formula & space group & case & lab value & method & remark & bulk elastic modulus [GPa] \\
\hline
scandium monoantimonide & P6_3/mmc, No. 194 & started as wurtzite & ScSb (Fm-3m): bulk modulus 58 GPa & DFT-r2SCAN & - & 54 \\
Rb5AgAs2 & R-3m, No. 166 & - & - & DFT-PBEsol & - & 17 \\
KHgH3 & Pm-3m & - & - & DFT-r2SCAN & - & 47 \\
CdScPS & R3m, No. 160 & on the lattice of CdInPS & - & DFT-HSE06 & - & 63 \\
Co5In2Ni & R3m, No. 160 & - & - & PET-OMat-S (machine-learned potential) & - & 127 \\
LaSc2O4 & Cmcm, No. 63 & - & - & DFT-r2SCAN & - & 170 \\
InAl4N4As & I-4 & - & - & DFT-r2SCAN & - & 156 \\
Pt2B & P4/mmm, No. 123 & - & - & DFT-r2SCAN & - & 273 \\
AuIF6 & Fm-3m, No. 225 & - & - & DFT-PBEsol & - & 38 \\
LaCoSiP & P4/nmm, No. 129 & on the lattice of LaIrSiP & - & DFT-PBEsol & - & 69 \\
simple cubic arsenic & - & - & As (R-3m): bulk modulus 63.1 GPa (298 K) & r²SCAN+D3(BJ) & doubtful & 87 \\
Sr2MgSe3 & P-3m1, No. 164 & - & - & DFT-r2SCAN & - & 51 \\
vacancy-ordered double perovskite cesium hexabromotellurate(IV) & Fm-3m, No. 225 & - & bulk modulus 14 GPa (powder, synchrotron X-ray diffraction to 10.3 GPa in neon) & DFT-r2SCAN & - & 11 \\
Cd2ZnTe3 & P3m1, No. 156 & - & - & Stillinger-Weber (force field) & - & 47 \\
HgCdTe2 & P-4m2, No. 115 & - & - & DFT-PBEsol & - & 42 \\
Cd2HgZnTe4 & Cm, No. 8 & - & - & Stillinger-Weber (force field) & - & 45 \\
MnFe5Pt6 & Cmmm, No. 65 & - & - & SevenNet-0 (machine-learned potential) & not the ground state & 119 \\
RePd12 & Im-3, No. 204 & - & - & DFT-HSE06 & - & 166 \\
TaRhNi4 & F-43m, No. 216 & - & - & PET-OMat-S (machine-learned potential) & - & 236 \\
Ti2CoSb & P21/m & - & - & DFT-PBEsol & - & 131 \\
HfAgZn2 & Fm-3m & - & - & vdW-DF-cx & - & 113 \\
stannous telluride & P6_3/mmc, No. 194 & - & SnTe (cubic, Fm-3m): bulk modulus 43.5 GPa (300 K) & DFT-r2SCAN & - & 40 \\
Y3RuZn3Ge2 & P-62m, No. 189 & - & - & PET-MAD-S 1.6 (machine-learned potential) & - & 80 \\
Fe2Pd3Ni & C2/m, No. 12 & - & - & EAM (force field) & - & 173 \\